We ran PET-OMat-S (machine-learned potential) on PbSi7C4Ge4 [P3m1] (at 7.5 GPa) and found that its volume is 14.7 Å³ per atom. In experiments on Bi (R-3m), the volume is 35.38 Å³/atom (diffraction). We ran PBE+rVV10L on Bi [Fm-3m] and found that its volume is 31.2 Å³ per atom. We ran PET-MAD-S 1.6 (machine-learned potential) on Pb3C2Ge [#119] and found that its volume is 22.9 Å³ per atom. We ran PBEsol on NbW [Cmmm] (at 3 GPa) and found that its volume is 16.2 Å³ per atom. When Ge2HfTiO6 [#123] is calculated with PBE, the volume is 12.8 Å³ per atom. We ran PBEsol on Cu2AgSb [#216] (at 6 GPa) and found that its volume is 15.4 Å³ per atom. When GaAlAs2 [F-43m] is calculated with MACE-MPA-0 (machine-learned potential), the volume is 23.5 Å³ per atom. When CuPt-type In0.5Ga0.5P (-0.75% biaxial strain in the (0001) plane) is calculated with PBE, the volume is 23.4 Å³ per atom. We ran PBE on PbZnCu2S4 [#82] and found that its volume is 21.3 Å³ per atom. In experiments on GaAgS2 (I-42d), the volume is 21.30 Å³/atom (diffraction). We ran PBE on chalcopyrite GaAgS2 [#122] and found that its volume is 22.1 Å³ per atom. When Si3N4 (P63/m) is measured, the volume is 10.39 Å³/atom (200 K, diffraction). When β-Si3N4 is calculated with LDA, the volume is 10.2 Å³ per atom. When Ga3InSe3S [#156] is calculated with vdW-DF2, the volume is 28.9 Å³ per atom. We ran r2SCAN on W2NbTaC2N2 [#25] (+3% biaxial strain in the (001) plane) and found that its volume is 11.1 Å³ per atom. We ran GFN1-xTB (tight binding) on ordered Sn0.25Si0.25Ge0.5 [#122] (-1% biaxial strain in the (001) plane) and found that its volume is 25.0 Å³ per atom. We ran LDA on Sn5CaBa4O15 [#123] and found that its volume is 13.5 Å³ per atom. We ran PBE on ordered Sc0.5Ga0.5N [#123] (at 3 GPa) and found that its volume is 10.6 Å³ per atom. When double perovskite Ba2MgTeO6 is calculated with CHGNet 0.3.0 (machine-learned potential), the volume is 14.0 Å³ per atom. In experiments on PbS (Fm-3m) at ambient pressure, the volume is 26.15 Å³/atom (diffraction). We ran PBEsol on rock-salt PbS (at 1 GPa) and found that its volume is 25.2 Å³ per atom. We ran MEAM (force field) on Ni3Co4Mn [#115] and found that its volume is 11.2 Å³ per atom. When BiAuAsBr [#160] (+1.6% uniaxial strain along [1-100]) is calculated with PBE+D3(BJ), the volume is 27.1 Å³ per atom. When Ni7PdGe4Si4 [#6] (+0.8% uniaxial strain along [001]) is calculated with PET-MAD-S 1.6 (machine-learned potential), the volume is 13.0 Å³ per atom. When VSrGe3O9 [#188] is calculated with PBE+U, the volume is 14.4 Å³ per atom. When ordered In0.5Al0.5N [#156] (at 1.5 GPa) is calculated with r2SCAN, the volume is 12.8 Å³ per atom. Measurements on unstrained SiC (27-layer polytype, R3m) find a volume of 10.34 Å³/atom (diffraction). When 27R-SiC (+2.4% biaxial strain in the (0001) plane) is calculated with EDIP (force field), the volume is 10.7 Å³ per atom. We ran PBE on CdVBi2 [R-3m] and found that its volume is 26.4 Å³ per atom. We ran PBEsol on wurtzstannite SnZnAg2S4 and found that its volume is 22.2 Å³ per atom. When TiZrPb2O4S2 [#107] is calculated with MACE-MPA-0 (machine-learned potential), the volume is 18.5 Å³ per atom. In experiments on unstrained PbO2 (Pbcn), the volume is 13.49 Å³/atom (diffraction). When α-PbO2 (+2% biaxial strain in the (100) plane) is calculated with PET-OMAD-S+D3(BJ) (machine-learned potential), the volume is 13.7 Å³ per atom. We ran PBEsol on Ta6NbC7 [Immm] (-1% biaxial strain in the (001) plane) and found that its volume is 10.8 Å³ per atom. We ran PET-MAD-S 1.6 (machine-learned potential) on GaIn3P2As2 [#8] and found that its volume is 25.6 Å³ per atom. In the lab, ZnSe (F-43m) shows a volume of 22.55 Å³/atom (diffraction). We ran PBE+D3(BJ) on ZnSe [#129] and found that its volume is 21.4 Å³ per atom. We ran PBEsol on Sn3N4 [#159] and found that its volume is 16.9 Å³ per atom.